DFT results

[PET-OMAD-S (machine-learned potential)] N2OZr2 (I4/mmm), at 4.5 gigapascals: volume per atom = 17.0 Å^3/atom
[PBE+U] O6SbV2Y (R3): volume per atom = 12.6 Å^3/atom
[SevenNet-0 (machine-learned potential)] Rb2CuCl4 (Cmce), +1% biaxial strain in the (001) plane: volume per atom = 30.1 Å^3/atom; vs observed: unstrained Rb2CuCl4 (Cmce): volume 28.70 Å³/atom (diffraction)
[GGA-PBEsol] LuF3 (P-3c1), +1.2% uniaxial strain along [0001]: volume per atom = 10.5 Å^3/atom
[MACE-MPA-0 (machine-learned potential)] Ag2AuSn (Amm2): volume per atom = 19.6 Å^3/atom
[MACE-MPA-0 (machine-learned potential)] CoNiO2 (R-3m): volume per atom = 10.5 Å^3/atom
[r²SCAN] AsBiLi2O6 (P4/m): volume per atom = 10.9 Å^3/atom
[PET-MAD-S 1.6+D3(BJ) (machine-learned potential)] ordered GaSe0.5S0.5 (P-6m2), uniaxially strained by -1.6% along [11-20]: volume per atom = 22.6 Å^3/atom
[GGA-PBE] O3W (R-3c): volume per atom = 14.0 Å^3/atom; vs observed: O3W (P21/c): volume 13.24 Å³/atom (diffraction)
[SevenNet-l3i5 (machine-learned potential)] La2MgO6Si (P4/mmm): volume per atom = 11.3 Å^3/atom
[GGA-PBEsol] CSi7 (R3m): volume per atom = 17.5 Å^3/atom
[SevenNet-l3i5 (machine-learned potential)] CdMg2O4Zn (P4/mmm), (001)-plane biaxial strain: +3%: volume per atom = 11.4 Å^3/atom
[GGA-PBEsol] HfSi5W3 (Cm): volume per atom = 14.7 Å^3/atom
[LDA] AsIn3P2 (Imm2): volume per atom = 25.5 Å^3/atom
[GGA-PBEsol] TaNbMoSi6 (P2): volume per atom = 14.0 Å^3/atom
[SevenNet-l3i5 (machine-learned potential)] CoRuSi4 (R-3m): volume per atom = 13.8 Å^3/atom
[PET-MAD-S 1.6 (machine-learned potential)] HfN4NbTi2 (P2/m): volume per atom = 10.4 Å^3/atom
[optB86b-vdW] HfPtS4 (P2/m), (100)-plane biaxial strain: +1%: volume per atom = 20.6 Å^3/atom
[PW91] HgSSeZn (R3m): volume per atom = 24.8 Å^3/atom
[GGA-PBE] RhIrO4 (Cmmm): volume per atom = 10.8 Å^3/atom
[PET-OMat-S (machine-learned potential)] As2O7Zn2 (C2/m), (010)-plane biaxial strain: -2%: volume per atom = 12.3 Å^3/atom; vs observed: unstrained As2O7Zn2 (C2/c): volume 12.13 Å³/atom (240 K, diffraction)
[LDA] Cl4Hf (P2/c), (001)-plane biaxial strain: +1.5%: volume per atom = 25.2 Å^3/atom; vs observed: unstrained Cl4Hf (P2/c): volume 27.35 Å³/atom (diffraction)
[PET-OMat-S (machine-learned potential)] Ni3Ru2Si10 (I4/mmm): volume per atom = 14.1 Å^3/atom
[LDA] alpha-GaO4P (P3121): volume per atom = 12.3 Å^3/atom; vs observed: volume 12.60 Å³/atom (173 K, diffraction)